DFT results

When Hf$_2$CrNi (space group P4/mmm) is calculated with DFT (PBEsol), the elastic tensor component C$_{12}$ is 118.8 GPa, the elastic tensor component C$_{13}$ is 110.0 GPa, the elastic tensor component C$_{33}$ is 227.9 GPa, the elastic tensor component C$_{44}$ is 56.55 GPa, the largest single-site spin moment (m$_{max}$) is 0.591 μB and the Poisson's ratio ν$_H$ in the Hill approximation is 0.339.

We ran DFT (r2SCAN) on orthorhombic BaSi$_2$ (at a pressure of 2 GPa) and found that its cell volume per atom is 28.0 Å3/atom. Experimentally, BaSi2 (Pnma) at ambient pressure has a volume of 29.03 Å³/atom (diffraction).

When CsNbCl$_3$ (space group P6$_3$/mmc) is calculated with SCAN (remark: doubtful: a missing or small moment may come from starting with too little spin, or none), the D(E) averaged from about 0.2 eV below to about 0.2 eV above E$_F$ is 0.369 states/eV per atom.

When AsBa$_{4}$Br$_{5}$ (space group No. 71) is calculated with DFT (PBEsol), the Debye characteristic temperature from elastic data is 157.3 K.

When PtGeS (space group Pca2$_1$) is calculated with DFT (PBEsol), the direction-averaged hole mass m$_h$ (harmonic mean) is 0.372 m_0, the polycrystalline shear modulus in the Voigt-Reuss-Hill approximation is 84.55 GPa, the Hill-averaged Young's modulus is 214.6 GPa, the Poisson's ratio ν$_H$ in the Hill approximation is 0.269 and the polycrystalline longitudinal elastic wave velocity v$_l$ is 5.200 km s⁻¹.

We ran DFT (PBEsol) on Co$_2$AsO$_6$ (space group P-31m) and found that its D(E) averaged from about 0.2 eV below to about 0.2 eV above E$_F$ is 0.602 states/eV per atom, its spin polarisation near the Fermi level is -58.61 % and its largest single-site spin moment (m$_{max}$) is 0.348 μB.

We ran DFT (r2SCAN) on BaCuPTe$_4$ (space group I-4) and found that its D$_{calc}$ is 4.774 g/cm³, its mean nearest-neighbour distance is 2.655 Å, its a-axis lattice constant is 7.857 Å, its c lattice constant is 8.365 Å and its average distance from the Te site to its 2 nearest neighbors is 2.518 Å.

We ran DFT (PBEsol) on Pd$_3$CoPtNi$_5$ (space group Pm) (biaxially strained by +3% in the (001) plane, cell otherwise fixed) and found that its net magnetic moment μ is 0.67 μB per atom.

We ran rVV10 on NiS2 (space group P63mc) (-1.2% uniaxial strain along [11-20]) and found that its D(E) averaged from about 0.2 eV below to about 0.2 eV above E$_F$ is 0.380 states/eV per atom, its strain energy is 1.011 meV/atom and its axial stress under uniaxial loading (tensile positive) is -1.665 GPa.

We ran CHGNet 0.3.0 (machine-learned potential) on nickeline (NiAs) (space group P63/mmc) (remark: without LO-TO splitting) and found that its highest optical phonon frequency at Γ is 194 cm-1.

We ran DFT (PBEsol) on GaB$_4$As$_3$PSb (space group P1) (ε$_{biax}$ = -2% in the (100) plane) and found that its calculated min. direct gap is 1.286 eV.

When NpI$_3$ (space group P6$_3$/m) is calculated with r²SCAN+SOC (remark: not the ground state), the net magnetic moment μ is 0.97 μB per atom.

We ran optB88-vdW on HfS$_2$ (space group P-3m1) (fixed PtS$_2$ cell) and found that its bulk elastic modulus is 106 GPa.

We ran r²SCAN+rVV10 on CrZn$_3$ (space group I4/mmm) and found that its net magnetic moment μ is 0.85 μB per atom.

We ran hybrid DFT (HSE06) on Sr$_2$AgTl (space group P2$_1$/m) (fixed Sr$_2$AgAl cell) and found that its D(E) averaged from about 0.2 eV below to about 0.2 eV above E$_F$ is 0.459 states/eV per atom.

When a sheet of GeSb2Te4 (+2% uniaxial strain along a shortest lattice vector, other dimensions held) is calculated with DFT (r2SCAN) (remark: doubtful), the valence band maximum below the vacuum level is 5.23 eV.

We ran LC-ωPBE on rhombohedral Al4C3 (space group R-3m) and found that its calculated min. direct gap is 8.059 eV.

We ran DFT (PBEsol) on CsBrI$_6$ (space group R-3m) and found that its cell volume per atom is 46.0 Å3/atom.

When Rh$_8$Cu (space group I4/mmm) is calculated with DFT (r2SCAN) (remark: doubtful: it includes the strain energy of another functional's geometry), the heat of formation is 0.06 eV per atom.

We ran DFT (PBEsol) on Ca$_2$B$_2$SiO$_7$ (space group P-42$_1$m) (under uniaxial strain of -1% in the [100] direction) and found that its calculated band gap E$_g$ is 5.88 eV.

We ran MS-B86bl on Cu$_3$Pb (space group Pmmn) (remark: doubtful: it includes the strain energy of another functional's geometry) and found that its heat of formation is 0.16 eV per atom.

When Al2SSe2 (space group I41md) (at 2 GPa) is calculated with LMBJ, the calculated min. direct gap is 3.485 eV.

We ran MACE-MPA-0 (machine-learned potential) on Y$_6$In$_3$O$_2$ (space group I4/mmm) and found that its polycrystalline shear modulus in the Voigt-Reuss-Hill approximation is 29.73 GPa, its Hill-averaged Young's modulus is 75.92 GPa, its elastic tensor component C$_{11}$ is 91.22 GPa, its elastic tensor component C$_{12}$ is 46.78 GPa, its elastic tensor component C$_{13}$ is 31.60 GPa and its elastic tensor component C$_{33}$ is 107.7 GPa.

We ran DFT (PBEsol) on TaCr$_2$BC (space group Pmc2$_1$) (fixed TaMo$_2$BC cell) and found that its mean nearest-neighbour distance is 2.013 Å and its average distance from the Cr site to its 6 nearest neighbors is 2.276 Å.